[TPSS] Ti3FeRh2 (P4/mmm, #123): DOS within ~0.2 eV of EF = 0.909 states/eV per atom
[PET-MAD-S 1.6 (machine-learned potential)] La4Cu4O4SSe3 (P4mm), +0.8% uniaxial strain along [110]: cell volume per atom = 17.8 Å^3/atom
[SOGGA] Zr2HgAl (P4/mmm, #123): Debye temperature from elastic constants = 296.3 K
[MS-B86bl] Ru2NiAl3 (P4/mmm, #123), uniaxial [001] strain of +1.6%: calculated bandgap energy = 0.00 eV
[PET-MAD-S 1.6+D3(BJ) (machine-learned potential)] PoBiBr (P3m1): cell volume per atom = 35.3 Å^3/atom
[hybrid DFT (HSE06)] TiOsFeAl (F-43m, #216), +1.2% (001) biaxial strain: calculated bandgap energy = 0.00 eV
[optPBE-vdW] BaNiO3-type barium titanium selenide: cell volume per atom = 26.5 Å^3/atom
[DFT (PBEsol)] In2BPAs2 (Imm2): cell volume per atom = 21.7 Å^3/atom
[PET-MAD-S 1.6+D3(BJ) (machine-learned potential)] Cs2SnF6 (cesium hexafluorostannate) (Fm-3m, #225): bulk modulus B0 = 19 GPa
[hybrid DFT (HSE06)] layered perovskite strontium pyroniobate (Cmc21, #36), -3% (001) biaxial strain: calculated bandgap energy = 4.50 eV; vs expt.: unstrained Sr2Nb2O7 (layered perovskite, Cmc21): band gap 3.87 eV (powder, UV-vis diffuse reflectance spectroscopy)
[hybrid DFT (HSE06)] Cs2H4AsPO8 (C2, #5): calculated bandgap energy = 6.32 eV
[DFT (r2SCAN)] TaIrCo4 (F-43m, #216) (remark: doubtful): cell volume per atom = 12.3 Å^3/atom